Simulation summary

DFT (PBEsol) gives Ir2CuSn (Fm-3m) an elastic constant C44 of 117.4 GPa, a Poisson's ratio (Hill average) of 0.360, a longitudinal speed of sound in a polycrystal of 4.574 km/s, a transverse speed of sound in a polycrystal of 2.136 km/s and an elastic Debye temperature of 292.3 K.
DFT (PBEsol) gives MoNiSi2 (P4/nmm) (on the lattice of TiNiSi2) a density of states within about 0.2 eV of the Fermi level of 0.310 states/eV per atom.
GW (G0W0 from r2SCAN) gives SrHfO3 (Imma) a computed smallest direct gap of 6.033 eV. As measured, SrHfO3 (Pnma) has a band gap of 6.1 eV (film, spectroscopic ellipsometry).
DFT-LDA predicts that NaTlSeS2 (Cc) (remark: doubtful) has a hole mass (harmonic mean over directions) of 1.522 m_e.
PET-OMat-S (machine-learned potential) gives TiCuAl2 (Fm-3m) a lowest optical phonon at the zone centre (negative if imaginary) of 148.5 cm⁻¹.
HSE06 hybrid DFT predicts that Y4NiCu3 (P4/mmm) has a density of states within about 0.2 eV of the Fermi level of 0.625 states/eV per atom.
DFT (PBEsol) gives R-Nb2O5 (C2/m) (uniaxial [010] strain of +1%) an energy relative to the unstrained cell of 0.906 meV/atom and a uniaxial stress, positive in tension of 2.150 GPa.
TASK predicts that AgSnI3 (P1) has a hole mass (harmonic mean over directions) of 0.632 m_e.